First-principles data

At the r2SCAN level, P substituting for As in CdZnAs4 (F222) (1 in 16) shows a computed maximum bandgap in the neighbourhood of the Fermi energy of 0.760 eV and a computed HOMO-LUMO energy gap ΔE_HL of 0.760 eV. According to LDA, PbS (No. 186) has a computed maximum bandgap in the neighbourhood of the Fermi energy of 0.200 eV and a computed HOMO-LUMO energy gap ΔE_HL of 0.200 eV. When PbS (rock salt) is measured, the band gap is 0.4 eV (end member of PbS-SrS alloy series). According to r2SCAN, Bi substituting for Te (site 1 of 2) in Y4SeSTe4 (Imm2) (1 in 12) has a computed maximum bandgap in the neighbourhood of the Fermi energy of 0.315 eV and a computed HOMO-LUMO energy gap ΔE_HL of 0.315 eV. At the HSE06@PBE level, a neutral vacant Se site (6-fold site) in Sb₂Se₂Te (No. 160) (calculated in a cell of 35 atoms) shows a computed maximum bandgap in the neighbourhood of the Fermi energy of 0.671 eV and a computed HOMO-LUMO energy gap ΔE_HL of 0.671 eV. According to HSE06+D3(BJ), neutral Si on the Ge site (site 2 of 3) in Ge₃N₈Si₃ (No. 9) (calculated in a cell of 28 atoms) has a computed maximum bandgap in the neighbourhood of the Fermi energy of 4.716 eV and a computed HOMO-LUMO energy gap ΔE_HL of 4.716 eV. At the r2SCAN level, PtSiZr (No. 216) shows a computed maximum bandgap in the neighbourhood of the Fermi energy of 1.554 eV and a computed HOMO-LUMO energy gap ΔE_HL of 1.554 eV. According to PBE, an Ag dopant on a Cd site in CdMgO₄Zn₂ (No. 38) (12.5% Ag doping) has a computed maximum bandgap in the neighbourhood of the Fermi energy of 0.391 eV and a computed HOMO-LUMO energy gap ΔE_HL of 0.156 eV. According to HSE06@PBE, GeSiN2O (P21) has a computed maximum bandgap in the neighbourhood of the Fermi energy of 5.357 eV and a computed HOMO-LUMO energy gap ΔE_HL of 5.357 eV. At the r2SCAN level, a neutral vacant Si site (site 2 of 2) in HfN₈Si₅ (No. 82) (calculated in a cell of 28 atoms) (remark: doubtful: the cell, or its vacuum, may be too small for this result) shows a computed maximum bandgap in the neighbourhood of the Fermi energy of 1.962 eV and a computed HOMO-LUMO energy gap ΔE_HL of 0.775 eV. According to PBE+D3, a neutral In interstitial in CdZnIn4O8 (F-43m) (28-atom cell) has a computed maximum bandgap in the neighbourhood of the Fermi energy of 0.371 eV and a computed HOMO-LUMO energy gap ΔE_HL of 0.000 eV. According to HSE06@PBE, a neutral vacant Se site (site 1 of 3) in Al₂Se₃ (No. 9) (calculated in a cell of 30 atoms) has a computed maximum bandgap in the neighbourhood of the Fermi energy of 2.766 eV and a computed HOMO-LUMO energy gap ΔE_HL of 2.766 eV. Measurements on undoped Al2Se3 (Cc) find a band gap of 3.1 eV. According to HSE06@PBE, MgZnW2O8 (P2) has a computed maximum bandgap in the neighbourhood of the Fermi energy of 4.869 eV and a computed HOMO-LUMO energy gap ΔE_HL of 4.869 eV. At the GFN1-xTB (tight binding) level, a N dopant on a S site (site 1 of 4) in MoS₂Se₂W (No. 156) (1/12 substitution) shows a computed maximum bandgap in the neighbourhood of the Fermi energy of 0.514 eV and a computed HOMO-LUMO energy gap ΔE_HL of 0.000 eV. In experiments on MoS2Se2W (alloy, P63/mmc), the optical gap is 1.74 eV (nanostructure, UV-Vis absorbance). At the HSEsol level, Mg₂S₃SeZn₂ (No. 156) shows a computed maximum bandgap in the neighbourhood of the Fermi energy of 2.899 eV and a computed HOMO-LUMO energy gap ΔE_HL of 2.899 eV. According to HSE06, In substituting for Zn in ZnGa2Se4 (I-4) (under +3% of biaxial strain in the (001) plane, 1 in 5) has a computed maximum bandgap in the neighbourhood of the Fermi energy of 1.671 eV, a computed HOMO-LUMO energy gap ΔE_HL of 0.000 eV and a highest spin magnetic moment among all atomic sites of 0.113 Bohr magnetons. Experiment gives undoped ZnGa2Se4 (defect chalcopyrite, I-4) a band gap of 2.2 eV (298 K, approximate). At the PBEsol level, a neutral vacant O site (site 3 of 3) in thortveitite-type O₇Sc₂Si₂ (calculated in a cell of 33 atoms) shows a computed maximum bandgap in the neighbourhood of the Fermi energy of 2.452 eV and a computed HOMO-LUMO energy gap ΔE_HL of 2.452 eV. According to PW91, a Cl dopant on an O site in CsO (No. 71) (1/16 substitution) has a computed maximum bandgap in the neighbourhood of the Fermi energy of 2.039 eV and a computed HOMO-LUMO energy gap ΔE_HL of 0.000 eV. According to HSE06@PBE, a C dopant on a N site in BrNSr₂ (No. 166) (1/7 substitution) has a computed maximum bandgap in the neighbourhood of the Fermi energy of 1.393 eV, a computed HOMO-LUMO energy gap ΔE_HL of 1.393 eV, a total spin magnetic moment of the cell of 1 Bohr magnetons and a highest spin magnetic moment among all atomic sites of 0.198 Bohr magnetons. According to HSE06, Al₃InO₆ (No. 146) has a computed maximum bandgap in the neighbourhood of the Fermi energy of 5.230 eV and a computed HOMO-LUMO energy gap ΔE_HL of 5.230 eV. At the HSE06 level, a neutral C vacancy in zinc-blende GeC (F-43m) (32-atom cell) shows a computed maximum bandgap in the neighbourhood of the Fermi energy of 1.249 eV, a computed HOMO-LUMO energy gap ΔE_HL of 0.000 eV and a highest spin magnetic moment among all atomic sites of 0.196 Bohr magnetons. According to PBEsol0, a neutral Cd vacancy (next to 1 S and 3 Te) in Cd3S2Te (P3m1) (under -3% of biaxial strain in the (0001) plane (on the ordered crystal's own axes), 24-atom cell) has a computed maximum bandgap in the neighbourhood of the Fermi energy of 0.596 eV and a computed HOMO-LUMO energy gap ΔE_HL of 0.000 eV. According to GFN1-xTB (tight binding), an O dopant on a N site in willemite-II N₄Si₃ (12.5% O doping) has a computed maximum bandgap in the neighbourhood of the Fermi energy of 3.574 eV and a computed HOMO-LUMO energy gap ΔE_HL of 0.000 eV. When undoped N4Si3 (amorphous) is measured, the band gap is 5.0 eV (approximate value). According to r2SCAN, C₇Sn (No. 215) has a computed maximum bandgap in the neighbourhood of the Fermi energy of 1.599 eV and a computed HOMO-LUMO energy gap ΔE_HL of 1.599 eV. According to PBE, a Bi dopant on a Ti site in O₃SrTi (No. 6) (1/6 substitution) has a computed maximum bandgap in the neighbourhood of the Fermi energy of 1.200 eV and a computed HOMO-LUMO energy gap ΔE_HL of 0.050 eV. As measured, undoped O3SrTi (cubic perovskite) has a band gap of 3.25 eV (indirect). At the PBEsol level, a neutral vacant O site (site 1 of 2) in HfO₈Si₂Zr (No. 119) (calculated in a cell of 36 atoms) shows a computed maximum bandgap in the neighbourhood of the Fermi energy of 2.907 eV and a computed HOMO-LUMO energy gap ΔE_HL of 2.907 eV. According to HSE06, a neutral vacant Br site in rocksalt BrLi (calculated in a cell of 54 atoms) has a computed maximum bandgap in the neighbourhood of the Fermi energy of 3.814 eV, a computed HOMO-LUMO energy gap ΔE_HL of 1.052 eV, a total spin magnetic moment of the cell of 1 Bohr magnetons and a highest spin magnetic moment among all atomic sites of 0.007 Bohr magnetons. Measurements on undoped BrLi (Fm-3m) find a band gap of 7.6 eV. According to PBEsol, a Se dopant on a Cl site (site 3 of 3) in BrCl₃Cu₄ (No. 156) (1/12 substitution) has a computed maximum bandgap in the neighbourhood of the Fermi energy of 0.503 eV and a computed HOMO-LUMO energy gap ΔE_HL of 0.000 eV. According to HSE06@PBE, a Li dopant on a Na site in rocksalt HNa (1/16 substitution) has a computed maximum bandgap in the neighbourhood of the Fermi energy of 4.720 eV and a computed HOMO-LUMO energy gap ΔE_HL of 4.720 eV. According to HSE06@PBE, As₂Ga₂In₃P₃ (No. 8) has a computed maximum bandgap in the neighbourhood of the Fermi energy of 0.798 eV and a computed HOMO-LUMO energy gap ΔE_HL of 0.798 eV. At the SCAN level, LiSbSr (No. 62) shows a computed maximum bandgap in the neighbourhood of the Fermi energy of 1.002 eV and a computed HOMO-LUMO energy gap ΔE_HL of 1.002 eV. According to r2SCAN, an In dopant on a Ge site in GeSi₇ (No. 38) (1/4 substitution) has a computed maximum bandgap in the neighbourhood of the Fermi energy of 0.294 eV and a computed HOMO-LUMO energy gap ΔE_HL of 0.000 eV. According to HSE06, a neutral vacant Ga site (site 3 of 4) in AlGa₂P₃ (No. 156) (calculated in a cell of 48 atoms) (remark: doubtful: the moment doesn't fit the electron count, so bands are partly filled on this k-mesh) has a computed maximum bandgap in the neighbourhood of the Fermi energy of 1.006 eV, a computed HOMO-LUMO energy gap ΔE_HL of 0.000 eV, a total spin magnetic moment of the cell of 1.5 Bohr magnetons and a highest spin magnetic moment among all atomic sites of 0.258 Bohr magnetons.